[r²SCAN linear response] Cu2SrO3 (I4_1/amd): magnon velocity v_m calculated by the linear-response method = 187.4 km s⁻¹
[r²SCAN+rVV10] CsRbTeS2 (Pmn21): magnetization M = 0.0 μB per atom
[LDA] AlZn4P (F-43m): average volume per atom = 52 Å³/atom
[r²SCAN+rVV10] InCuRb2I6 (I4): average volume per atom = 38 Å³/atom
[r²SCAN] CoLu2Si3 (P6/mmm): average volume per atom = 17 Å³/atom
[r²SCAN+rVV10] Ag4PbHgO4 (C2): bulk modulus = 53 GPa
[GGA-PBE] TlCs2 (Fm-3m): magnetization M = 0.0 μB per atom
[r²SCAN+U] V2KF6 (P4/mmm): enthalpy of formation = -3.1 eV atom⁻¹
[r²SCAN+rVV10] Na2MnSnTe4 (C2): maximum on-site magnetic moment = 4.35 Bohr magnetons, net magnetization = 0.00 T, ferromagnetic stabilization energy relative to the lowest competing magnetic order = -8 meV per magnetic atom
[harmonic phonons (r²SCAN+U, with PBE+U's Born charges)] WVBa2O6 (Fm-3m), element: V: softest zone-centre optic mode frequency (r²SCAN+U, negative when imaginary) = 122 cm-1, r2SCAN+U wavenumber of the highest optical mode at Γ excluding the non-analytical term = 731 cm-1, wavenumber of the softest cell-doubling mode from r²SCAN+U (negative when imaginary) = 83 cm-1, frequency of the most unstable phonon mode from r²SCAN+U (negative, or 0 if all modes are stable) = 0 cm-1, upper limit of the r²SCAN+U phonon spectrum = 733 cm-1, average vibrational frequency from r2SCAN with a Hubbard U correction = 320 cm-1
[r²SCAN] CaGa2O4 (calcium gallate) (Fd-3m), spin polarization neglected: volumetric mass density = 4.93 g/cc, cohesion energy = 5.10 eV atom⁻¹
[r²SCAN+U] CrNi2LiO4 (Imma): average volume per atom = 9 Å³/atom
[HSE06] spinel zinc cobaltite: theoretical E_g^dir = 4.04 eV [measured: ZnCo2O4 (Fd-3m): optical gap 2.26 eV (film, optical transmission)]
[PBEsol+DMFT at 600 K] CoEr2BaO5 (Immm) (remark: 4f levels left out): magnetic-ion contribution to the states at the poorer edge of that gap = 1 %
[r²SCAN] NiAs-type manganese bismuth: average volume per atom = 24 Å³/atom [measured: volume 24.50 Å³/atom (diffraction)]
[GGA-PBE] TlSe-type InKS2: theoretical E_g^dir = 2.17 eV